Q: What does TM give for GeSi₅C₂ (P3m1)?
A: The energy of formation is 0.31 eV per atom.

Task: estimate the evGW@r2SCAN result for In₃AlGe₂S₂ (C2).
Answer: calculated band gap 1.22 eV

Q: What does WC give for Pd₅AgV₂ (I4/mmm) (remark: not the ground state)?
A: The density of states within about 0.2 eV of the Fermi level is 1.180 states/eV per atom, the spin polarisation near the Fermi level is 91.96 % and the largest spin moment on one atom is 1.681 μB.

Task: estimate the DFT-PBEsol result for Ti₄Ta₂C₃N₃ (P3m1) (remark: without LO-TO splitting).
Answer: top optical phonon 749 cm⁻¹

Task: estimate the PET-MAD-S 1.6 (machine-learned potential) result for KTlF₂ (R-3m) (remark: without LO-TO splitting).
Answer: top optical phonon 250 cm⁻¹

Task: estimate the DFT (LDA) result for Ti2PtN (R-3m) (remark: doubtful: it includes the strain energy of another functional's geometry).
Answer: energy of formation -1.51 eV per atom

Q: What does DFT-PBEsol give for MnRb₂Cl₄Br₂ (I4/mmm) (same cell size and shape as K₂MnCl₄Br₂)?
A: The lowest optical phonon at the zone centre (negative if imaginary) is 37.57 cm⁻¹.

Q: What does DFT (r2SCAN) give for CsO3Cl (R3m) (remark: without LO-TO splitting)?
A: The top optical phonon is 915 cm⁻¹.

Task: estimate the DFT (r2SCAN) result for In₂CO (R-3m).
Answer: density of states within about 0.2 eV of the Fermi level 0.096 states/eV per atom

Q: What does DFT (r2SCAN) give for In2Al5As4Bi3 (R3m) (+0.8% uniaxial strain along [1-100])?
A: The lowest optical phonon at the zone centre (negative if imaginary) is 18.21 cm⁻¹.

Q: What does LAK give for zircon-type LuPO4 (I41/amd)?
A: The energy of formation is -3.34 eV per atom.
In the lab, it shows a formation enthalpy of -1956 kJ/mol, or -3.378 eV/atom (powder, 298.15 K, oxide-melt solution calorimetry).

Q: What does DFT-PBEsol give for Pt₅TiP (P4/mmm) (shear strain of +1.5% between the [110] and [001] directions) (remark: without LO-TO splitting)?
A: The top optical phonon is 357 cm⁻¹.

Q: What does hybrid DFT (HSE06) give for GaAuTi₄C₂ (P-6m2) (remark: doubtful: the average over energy may be far from the value at the Fermi level itself, and can even change the other way)?
A: The density of states within about 0.2 eV of the Fermi level is 0.510 states/eV per atom.

Q: What does DFT (LDA) give for BiIn₄Sb₂Se (I-42m)?
A: The energy of formation is -0.10 eV per atom.

Q: What does DFT (r2SCAN) give for Pt₂FeMg (P4/mmm) (+1% isotropic strain within the (001) plane)?
A: The lowest optical phonon at the zone centre (negative if imaginary) is 76.22 cm⁻¹.

Q: What does DFT-PBEsol give for CdRb₂I₃Cl (Immm)?
A: The calculated band gap is 1.89 eV.

Task: estimate the DFT (LDA) result for AlWS₃O (P-1).
Answer: calculated band gap 0.00 eV

Task: estimate the SCAN0 result for Zn4SSeTe2 (P-42m).
Answer: calculated band gap 2.74 eV

Task: estimate the DFT-PBEsol result for Cd₂Mg₂Se₃S (P1) (remark: doubtful: two programs disagree under PBEsol).
Answer: volume 24.7 Å³ per atom

Task: estimate the optB86b-vdW result for AlZn₂Sc (P4/mmm).
Answer: volume 16.6 Å³ per atom

Task: estimate the r2SCAN+rVV10 result for TiPdNiGa (F-43m).
Answer: energy of formation -0.58 eV per atom

Task: estimate the DFT (r2SCAN) result for BaIn2 (P63/mmc) (remark: doubtful).
Answer: density of states within about 0.4 eV of the Fermi level 0.125 states/eV per atom

Q: What does hybrid DFT (HSE06) give for InAl3P2Sb2 (Cm)?
A: The lowest optical phonon at the zone centre (negative if imaginary) is 49.56 cm⁻¹.

Q: What does DFT-PBEsol give for GaAlY₆CN (F-43m)?
A: The longitudinal speed of sound in a polycrystal is 6.048 km/s, the transverse speed of sound in a polycrystal is 3.736 km/s and the elastic Debye temperature is 440.2 K.

Q: What does PET-OMAD-S (machine-learned potential) give for PbS (P2₁/m) (at 3 GPa) (remark: without LO-TO splitting)?
A: The top optical phonon is 252 cm⁻¹.
As measured, PbS (Fm-3m) at ambient pressure has a highest zone-centre phonon of 65.04 cm⁻¹ (300 K, zone-centre TO phonon).

Q: What does CHGNet 0.3.0 (machine-learned potential) give for MgRh2In (Fm-3m)?
A: The volume is 16.1 Å³ per atom.

Q: What does DFT-PBEsol give for TaCs₂OBrCl₄ (I4mm)?
A: The calculated smallest direct gap is 2.312 eV.

Q: What does PET-MAD-S 1.6 (machine-learned potential) give for Na2Ba2BiSb (P-4m2)?
A: The shear modulus (Hill average) is 9.84 GPa, the Young's modulus (Hill average) is 25.69 GPa, the elastic constant C11 is 34.44 GPa, the elastic constant C12 is 19.20 GPa, the elastic constant C13 is 12.41 GPa and the elastic constant C33 is 41.25 GPa.

Task: estimate the HSE12s result for Pt₆VTa (Cmmm) (+2.4% isotropic strain within the (001) plane).
Answer: net moment 0.23 μB per atom

Q: What does HSE03 give for In₄AuNiCa₂ (Amm2)?
A: The calculated band gap is 0.00 eV.

Task: estimate the vdW-DF-cx result for VLiN₂ (I-42d).
Answer: lowest optical phonon at the zone centre (negative if imaginary) 256.8 cm⁻¹

Q: What does MS1 give for GaAg₃Ba (I4mm)?
A: The density of states within about 0.2 eV of the Fermi level is 0.499 states/eV per atom.